Computed values

| formula | symmetry | case | functional | remark | result | experimental value |
|---|---|---|---|---|---|---|
| PdBi | No. 194 | - | GGA-PBEsol | - | mass density 11.84 g/cm3; average nearest-neighbor distance ⟨d$_{NN}$⟩ 2.827 Å; lattice parameter a 4.256 Å; cell length c 5.640 Å; mean bond length between the Bi site and its 6 nearest neighbours 2.833 Å | density = 11.88 g/cm³ (sobolevskite, X-ray density), a = 4.23, c = 5.69 Å (sobolevskite) |
| Cs$_2$PtI$_3$F$_3$ | No. 42 | - | r²SCAN | - | mass density 4.831 g/cm3; average nearest-neighbor distance ⟨d$_{NN}$⟩ 2.500 Å; lattice parameter b 11.35 Å; cell length c 11.88 Å; average first-shell bond length around the I site 2.662 Å | - |
| cubic BaTiO$_3$ | - | -3% (001) biaxial strain | GGA-PBEsol | - | mass density 6.388 g/cm3; average nearest-neighbor distance ⟨d$_{NN}$⟩ 2.111 Å; minimum distance from Ba to its nearest neighbors 2.729 Å; distance from Ba to its farthest first-shell neighbor 2.804 Å; (001) out-of-plane strain 2.309 % | unstrained BaTiO3 (cubic perovskite, Pm-3m): density = 6 g/cm³ (approximate) |
| PbRuO$_3$ | No. 221 | - | GGA-PBEsol | - | mass density 9.796 g/cm3; average nearest-neighbor distance ⟨d$_{NN}$⟩ 2.124 Å; lattice parameter a 3.923 Å; mean bond length between the Pb site and its 12 nearest neighbours 2.774 Å | - |
| Al$_3$B$_2$As$_5$ | No. 160 | - | GGA-PBEsol | - | mass density 4.150 g/cm3; average nearest-neighbor distance ⟨d$_{NN}$⟩ 2.241 Å; lattice parameter a 3.752 Å; cell length c 46.98 Å; mean bond length between the Al site and its 4 nearest neighbours 2.392 Å | - |
| ordered Fe$_3$Sn$_{0.5}$Ge$_{0.5}$C | No. 123 | - | GGA-PBEsol | - | mass density 8.739 g/cm3; average nearest-neighbor distance ⟨d$_{NN}$⟩ 2.018 Å; lattice parameter a 3.738 Å; cell length c 7.484 Å; mean bond length between the Fe site and its 2 nearest neighbours 1.871 Å | - |
| TaMoS$_4$ | No. 6 | - | PBE+D3(BJ) | - | mass density 6.310 g/cm3; average nearest-neighbor distance ⟨d$_{NN}$⟩ 2.421 Å; lattice parameter a 5.614 Å; lattice parameter b 3.235 Å; cell length c 6.167 Å; angle β between the conventional lattice vectors a and c 107.8 degrees | - |
| ordered In$_{0.75}$Al$_{0.25}$Sb | No. 156 | - | GGA-PBE | - | mass density 5.112 g/cm3; average nearest-neighbor distance ⟨d$_{NN}$⟩ 2.803 Å; lattice parameter a 4.606 Å; cell length c 15.18 Å; average first-shell bond length around the Sb site 2.826 Å | - |
| YInN2 | P4/mmm | - | GGA-PBE | - | mass density 6.850 g/cm3; average nearest-neighbor distance ⟨d$_{NN}$⟩ 2.413 Å | - |
| Pt2ZnSe3 | P-3m1 | - | LDA | - | mass density 10.25 g/cm3; average nearest-neighbor distance ⟨d$_{NN}$⟩ 2.479 Å; lattice parameter a 7.304 Å; cell length c 4.855 Å; mean bond length between the Zn site and its 6 nearest neighbours 2.733 Å | - |
| NiPdSi$_2$ | No. 4 | - | r²SCAN | - | mass density 7.224 g/cm3; average nearest-neighbor distance ⟨d$_{NN}$⟩ 2.395 Å; lattice parameter a 4.475 Å; lattice parameter b 4.887 Å; cell length c 4.656 Å; angle β between the conventional lattice vectors a and c 92.48 degrees | - |
| In2Ga3As5 | R3m | - | GGA-PBEsol | - | mass density 5.422 g/cm3; average nearest-neighbor distance ⟨d$_{NN}$⟩ 2.497 Å; lattice parameter a 4.125 Å; cell length c 50.72 Å; mean bond length between the As site and its 4 nearest neighbours 2.531 Å | - |
| Al$_3$B$_3$N$_5$As | No. 38 | - | r²SCAN | - | mass density 3.105 g/cm3; average nearest-neighbor distance ⟨d$_{NN}$⟩ 1.632 Å; lattice parameter a 5.257 Å; lattice parameter b 2.685 Å; cell length c 19.58 Å; mean bond length between the As site and its 3 nearest neighbours 2.621 Å | - |
| ordered Ga$_{0.25}$In$_{0.75}$N | No. 215 | - | GGA-PBE | - | mass density 6.538 g/cm3; average nearest-neighbor distance ⟨d$_{NN}$⟩ 2.068 Å; lattice parameter a 4.925 Å; mean bond length between the In site and its 4 nearest neighbours 2.180 Å | - |
| Fe$_3$AsO$_7$ | No. 160 | - | GGA-PBE | - | mass density 4.189 g/cm3; average nearest-neighbor distance ⟨d$_{NN}$⟩ 1.830 Å; lattice parameter a 8.262 Å; cell length c 7.130 Å; mean bond length between the As site and its 4 nearest neighbours 1.714 Å | - |
| HfSiO4 | F-43m | - | GGA-PBE | - | mass density 3.207 g/cm3; average nearest-neighbor distance ⟨d$_{NN}$⟩ 1.684 Å; lattice parameter a 8.244 Å; mean bond length between the Hf site and its 4 nearest neighbours 1.936 Å | HfSiO4 (hafnon, I41/amd): density = 6.97 g/cm³ (calculated from X-ray cell, synthetic) |
| NbMo$_3$Te$_8$ | No. 187 | - | rev-vdW-DF2 | - | mass density 7.564 g/cm3; average nearest-neighbor distance ⟨d$_{NN}$⟩ 2.750 Å; lattice parameter a 3.567 Å; mean bond length between the Nb site and its 6 nearest neighbours 2.788 Å | - |
| ZnV$_2$O$_6$ | No. 12 | - | GGA-PBE | - | mass density 3.594 g/cm3; average nearest-neighbor distance ⟨d$_{NN}$⟩ 1.748 Å; lattice parameter a 9.908 Å; lattice parameter b 3.562 Å; cell length c 6.976 Å; angle β between the conventional lattice vectors a and c 98.81 degrees | ZnV2O6 (C2): density = 4350 kg/m³ |
| ScGaO$_3$ | No. 155 | - | GGA-PBE | - | mass density 4.885 g/cm3; average nearest-neighbor distance ⟨d$_{NN}$⟩ 2.016 Å; lattice parameter a 5.210 Å; cell length c 14.11 Å; mean bond length between the Sc site and its 6 nearest neighbours 2.133 Å | - |
| Fe$_2$CoNi | No. 123 | - | GGA-PBEsol | - | mass density 8.817 g/cm3; average nearest-neighbor distance ⟨d$_{NN}$⟩ 2.463 Å; lattice parameter a 3.563 Å; cell length c 3.403 Å; mean bond length between the Ni site and its 12 nearest neighbours 2.482 Å | - |
| ordered RbBr$_{0.5}$I$_{0.5}$ | No. 123 | - | GGA-PBE | - | mass density 3.816 g/cm3; average nearest-neighbor distance ⟨d$_{NN}$⟩ 3.736 Å; lattice parameter a 4.347 Å; cell length c 8.700 Å; mean bond length between the Rb site and its 14 nearest neighbours 4.016 Å | - |
| LaScInN$_3$ | No. 44 | - | GGA-PBEsol | - | mass density 6.530 g/cm3; average nearest-neighbor distance ⟨d$_{NN}$⟩ 2.233 Å; lattice parameter a 3.493 Å; lattice parameter b 4.544 Å; mean bond length between the La site and its 6 nearest neighbours 2.521 Å | - |
| Al$_3$B$_3$N$_4$As$_2$ | No. 38 | - | PBE+D3(BJ) | - | mass density 3.251 g/cm3; average nearest-neighbor distance ⟨d$_{NN}$⟩ 1.635 Å; lattice parameter a 6.349 Å; lattice parameter b 3.122 Å; cell length c 16.45 Å; mean bond length between the As site and its 2 nearest neighbours 1.931 Å | - |
| ordered CuS$_{0.5}$Se$_{0.25}$Te$_{0.25}$ | No. 160 | - | GGA-PBE | - | mass density 5.396 g/cm3; average nearest-neighbor distance ⟨d$_{NN}$⟩ 2.312 Å; lattice parameter a 3.810 Å; cell length c 38.54 Å; mean bond length between the Cu site and its 4 nearest neighbours 2.371 Å | - |
| AlSb | - | -2.4% uniaxial strain parallel to [110] | GGA-PBEsol | - | mass density 4.284 g/cm3; average nearest-neighbor distance ⟨d$_{NN}$⟩ 2.648 Å; minimum distance from Al to its nearest neighbors 2.648 Å; distance from Al to its farthest first-shell neighbor 2.664 Å; average lateral strain 0.615 % | unstrained AlSb (zincblende, F-43m): density = 4.279 g/cm³ |
| In3AuSn | Cm | - | GGA-PBE | - | mass density 8.362 g/cm3; average nearest-neighbor distance ⟨d$_{NN}$⟩ 2.979 Å; lattice parameter a 6.410 Å; lattice parameter b 3.734 Å; cell length c 11.14 Å; angle β between the conventional lattice vectors a and c 100.3 degrees | - |
| WC-type HfN | - | - | GGA-PBE | - | mass density 13.18 g/cm3; average nearest-neighbor distance ⟨d$_{NN}$⟩ 2.308 Å; lattice parameter a 3.100 Å; cell length c 2.914 Å; mean bond length between the Hf site and its 6 nearest neighbours 2.308 Å | HfN (Fm-3m): density = 14 g/cm³ (theoretical density) |
| α-V2O5 | Pmmn | - | r²SCAN | - | mass density 3.385 g/cm3; average nearest-neighbor distance ⟨d$_{NN}$⟩ 1.687 Å; lattice parameter a 3.541 Å; lattice parameter b 11.52 Å; cell length c 4.374 Å; mean bond length between the V site and its 6 nearest neighbours 1.986 Å | density = 3.35 g/cm³ (298 K), a = 3.562 Å (12 K, X-ray powder diffraction, on the paper's own axes) |
| GeZrN$_2$ | No. 187 | - | GGA-PBEsol | - | mass density 6.412 g/cm3; average nearest-neighbor distance ⟨d$_{NN}$⟩ 2.279 Å; lattice parameter a 3.147 Å; cell length c 5.793 Å; mean bond length between the Ge site and its 6 nearest neighbours 2.421 Å | - |
| Na2MnO3 | C2/m | - | r²SCAN | not the ground state | mass density 4.026 g/cm3; average nearest-neighbor distance ⟨d$_{NN}$⟩ 2.033 Å; lattice parameter a 5.176 Å; lattice parameter b 8.974 Å; cell length c 5.579 Å; angle β between the conventional lattice vectors a and c 108.5 degrees | - |
| Cd$_2$AgIn | No. 216 | - | GGA-PBEsol | - | mass density 8.933 g/cm3; average nearest-neighbor distance ⟨d$_{NN}$⟩ 3.001 Å; lattice parameter a 6.930 Å; mean bond length between the Cd site and its 8 nearest neighbours 3.001 Å | - |
| cubic SnTiO$_3$ | - | - | GGA-PBEsol | - | mass density 5.999 g/cm3; average nearest-neighbor distance ⟨d$_{NN}$⟩ 2.112 Å; lattice parameter a 3.902 Å; mean bond length between the Sn site and its 12 nearest neighbours 2.759 Å | - |